Q: What does DFT (PBE) give for LuCoGa₅ [P4/mmm, No. 123] (-3% strain applied along the [001] axis)?
A: The V/N is 17 Å³ per atom.

Task: estimate the DFT-LDA result for L12 TiZn3 [Pm-3m].
Answer: V/N 14 Å³ per atom
Measurements on it find a volume of 15.20 Å³/atom (diffraction).

Q: What does DFT (PBE) give for purple plague (AuAl₂)?
A: The B_0 is 107 GPa.

Q: What does r2SCAN+rVV10 give for 1T-TiS₂ (remark: doubtful)?
A: The lowest Γ-point phonon frequency excluding acoustic modes (imaginary reported as negative) is 131.7 cm^-1.

Q: What does PBEsol+D3(BJ) give for SnO [Pmn2₁, No. 31] (+0.5% strain applied along the [001] axis) (remark: doubtful: it relaxed to a cell whose proportions differ from the given one's by over 8%)?
A: The lowest Γ-point phonon frequency excluding acoustic modes (imaginary reported as negative) is 83.69 cm^-1.

Task: estimate the WC result for SrS2 [I4/mcm].
Answer: B_0 56 GPa

Q: What does DFT (PBEsol) give for alpha-PbF₂ (+1.2% (001) biaxial strain)?
A: The a-axis length is 6.468 Å, the lattice constant b is 3.903 Å, the unit-cell edge length c is 7.568 Å, the calculated density is 8.523 g/cm3, the average nearest-neighbor distance is 2.423 Å and the shortest F–X distance (X in the first shell) is 2.407 Å.
Experiment gives PbF2 (cotunnite (alpha), Pnma) a = 6.447, b = 3.902, c = 7.651 Å (powder, 300 K, Pnma setting, x-ray diffraction, on the paper's own axes). Experiment gives unstrained PbF2 (orthorhombic, Pnma) a density of 8240 kg/m³ (298 K).

Q: What does DFT (PBEsol) give for omeiite (OsAs₂)?
A: The V/N is 17 Å³ per atom.
Experimentally, it has a volume of 16.82 Å³/atom (diffraction).

Q: What does DFT-LDA give for Na₂PdF₆ [Fm-3m, No. 225]?
A: The theoretical direct gap E_g,dir is 2.014 eV.

Task: estimate the DFT-LDA result for ScSb₃Se₄Te₂ [R3m, No. 160].
Answer: formation energy from the elements -0.5 eV atom⁻¹

Task: estimate the DFT (PBE) result for Ag₃CdNiSe₄ [P-43m, No. 215] (-0.5% strain applied along the [001] axis).
Answer: density of states N(E) averaged over approximately E_F ± 0.2 eV 0.706 states/eV per atom, spin polarization P close to the Fermi level 6.15 %, largest single-site spin moment (m_max) 0.670 μ_B, strain energy 0.043 meV atom⁻¹ and uniaxial stress (+ tensile, − compressive) -0.080 GPa

Task: estimate the DFT (PBE) result for HfNbCN [R3m] (at 5 GPa).
Answer: a-axis length 3.173 Å, unit-cell edge length c 15.64 Å, calculated density 10.87 g/cm3, average nearest-neighbor distance 2.234 Å and average distance from the Nb site to its 6 nearest neighbors 2.242 Å